Computed values

formula & space group & system & method & remark & result & measured \\
\hline
rhombohedral CuLaO$_3$ & - & - & r2SCAN meta-GGA & - & crystal density 7.24 g/cm^3; cohesive energy (E$_{coh}$) 5.54 eV/atom & - \\
tetragonal O$_5$Sr$_4$Tl & I4/m & - & r2SCAN meta-GGA & - & volume 17.0 A^3/atom & - \\
(112)-oriented tetragonal Cd$_2$MgPd surface & I4/mmm & slab: large & the study of adsorption in BEEF-vdW (on RPBE's structures) & - & standard deviation of the hydrogen adsorption energy over the BEEF-vdW ensemble 0.09 eV; BEEF-vdW ensemble standard deviation of the CO adsorption energy 0.15 eV; σ$_{BEEF}$-vdW(ΔE$_{ads}$(H) − ΔE$_{ads}$(CO)) 0.09 eV & - \\
(111)-oriented cubic AlHfMn$_2$ surface & Fm$\bar{3}$m & - & r2SCAN meta-GGA & - & E$_{surf}$ 1.97 J m-2 & - \\
cubic AsS$_3$ & P4$_1$32 & - & r2SCAN+rVV10 & - & crystal density 1.87 g/cm^3; formation energy with respect to competing phases 102 meV per atom; cohesive energy (E$_{coh}$) 3.08 eV/atom & - \\
monoclinic AuO$_{13}$P$_5$ & Cc & - & r2SCAN+rVV10 & - & formation energy with respect to competing phases 35 meV per atom & - \\
rhombohedral LaLuO$_3$ & R$\bar{3}$ & - & HSE06 hybrid DFT & - & calculated minimum vertical gap between the valence and conduction bands 4.81 eV; calculated electronic band gap E$_g$ with SOC included 4.78 eV; crystal density 7.49 g/cm^3; formation energy with respect to competing phases 41 meV per atom & LaLuO3 (Pnma): optical gap 5.6 eV (at an unstated temperature, on a single crystal); LaLuO3 (perovskite, Pnma): optical gap 5.6 eV \\
tetragonal BaFFe$_2$LaO$_6$Sr & P4/nmm & - & r2SCAN+U & - & maximum local moment m$_{max}$ 3.85 μB; μ$_{0M}$ 0.00 T; E(lowest non-FM order) − E(FM) -298 meV per magnetic atom & - \\
tetragonal PbPd$_4$ & I4/m & - & r2SCAN meta-GGA & - & crystal density 12.82 g/cm^3; formation energy with respect to competing phases 18 meV per atom; cohesive energy (E$_{coh}$) 4.08 eV/atom; electronic density of states at the Fermi level N(E$_F$) 0.49 per eV per atom & - \\
monoclinic CLi$_{25}$N$_{23}$Zr$_{12}$ & Cm & - & r2SCAN meta-GGA & - & magnetization M 0.00 Bohr magnetons per atom & - \\
(101)-oriented orthorhombic Ga$_2$Ir$_5$Li$_2$Mg$_2$Nb$_5$Zn$_4$ surface & Imm2 & - & r2SCAN meta-GGA & may be polar & E$_{surf}$ 1.98 J m-2 & - \\
BaScSi & P4/nmm & - & r2SCAN+rVV10 & - & average energy of a set of vacancies 1.42 eV & - \\
rhombohedral Al$_4$BeNiO$_8$ & R$\bar{3}$m & - & r2SCAN+U & - & bulk modulus K 213 GPa & - \\
triclinic AsGe$_{23}$O$_{72}$Si$_{11}$Tl & P1 & - & r2SCAN meta-GGA & - & formation energy from the elements -2.05 eV/atom & - \\
orthorhombic Ge$_2$O$_{32}$RhSbSn$_{12}$ & Fmmm & - & HSE06 hybrid DFT & - & calculated electronic band gap E$_g$ with SOC included 1.75 eV; crystal density 6.90 g/cm^3; formation energy with respect to competing phases 31 meV per atom & - \\
monoclinic CaGa$_2$O$_4$ & - & - & r2SCAN meta-GGA & - & G 41 GPa; modulus of elasticity 105 GPa & - \\
monoclinic InNi & C2/m & - & r2SCAN meta-GGA & - & magnetization M 0.00 Bohr magnetons per atom & - \\
Sr18Zn35Si3P34 & P3m1 & - & LAK & - & calculated electronic band gap E$_g$ with SOC included 0.82 eV & - \\
(111)-oriented cubic Pt$_2$SnTl$_3$ surface & Pn$\bar{3}$m & slab: large & r2SCAN meta-GGA & - & r²SCAN adsorption energy of C 4.05 eV; *CH$_3$ adsorption energy ΔE from r2SCAN 0.63 eV; atomic carbon adsorption energy minus CH$_3$ adsorption energy from the r²SCAN meta-GGA 3.42 eV & - \\
trigonal GeNi$_2$Te & P3m1 & - & r2SCAN meta-GGA & - & bulk modulus K 52 GPa & - \\
Li8TlPb2BiO12 & C2 & - & r2SCAN meta-GGA & - & formation energy from the elements -1.55 eV/atom & - \\
hexagonal Bi$_2$Rb & P6$_3$/mmc & - & r2SCAN+rVV10 & - & magnetization M 0.00 Bohr magnetons per atom & - \\
PtTe & R-3m & - & r2SCAN meta-GGA & - & crystal density 11.34 g/cm^3; formation energy with respect to competing phases -12 meV per atom; cohesive energy (E$_{coh}$) 4.36 eV/atom; electronic density of states at the Fermi level N(E$_F$) 0.45 per eV per atom & - \\
orthorhombic BaCu$_2$GeS$_2$Se$_2$ & Ama2 & - & r2SCAN meta-GGA & another defect is cheaper & energy cost of the most favourable interchange of two atoms of different species 2.20 eV & - \\
tetragonal Al$_{14}$Ca$_2$O$_{32}$Sr$_{10}$Te & I$\bar{4}$ & - & r2SCAN meta-GGA & - & formation energy from the elements -3.25 eV/atom & - \\
monoclinic CdCu$_2$GeSSe$_3$ & Cm & - & r2SCAN meta-GGA & - & calculated E$_{gap}$ 0.30 eV & - \\
tetragonal FeNi$_{12}$OsZn$_2$ & P4/mmm & - & r2SCAN meta-GGA & - & crystal density 10.11 g/cm^3; cohesive energy (E$_{coh}$) 4.53 eV/atom; electronic density of states at the Fermi level N(E$_F$) 0.671 per eV per atom & - \\
Sn4TeSe3 & P213 & - & r2SCAN+rVV10 & - & bulk modulus K 24 GPa & - \\
Rh2Ge3Te3 & R-3 & - & r2SCAN+rVV10 & - & G 63 GPa; modulus of elasticity 156 GPa & - \\
(100)-oriented tetragonal Ca$_3$O$_5$Si surface & P4/ncc & - & G0W0@r2SCAN, with the vacuum from r2SCAN & about 2.0 eV more on a face of like energy & G0W0 ionization potential of the most stable surface 5.85 eV; G0W0 electron affinity of the most stable surface -0.84 eV & - \\
SrPdSi & P213 & - & r2SCAN meta-GGA & - & formation energy from the elements -0.81 eV/atom & - \\
double perovskite Ba$_2$O$_6$SbY & - & - & r2SCAN meta-GGA & - & crystal density 6.44 g/cm^3; formation energy with respect to competing phases -110 meV per atom; cohesive energy (E$_{coh}$) 5.73 eV/atom & - \\